[r²SCAN] cubic perovskite KTO, -2% uniaxial strain along [111]: volume = 12.6 Å³ per atom [expt.: unstrained KTaO3 (Pm-3m): volume = 12.69 Å³/atom (298 K, diffraction)]
[MACE-MPA-0 (machine-learned potential)] monoclinic Ga₂AlSb₃ in Cm, No. 8: volume = 29.8 Å³ per atom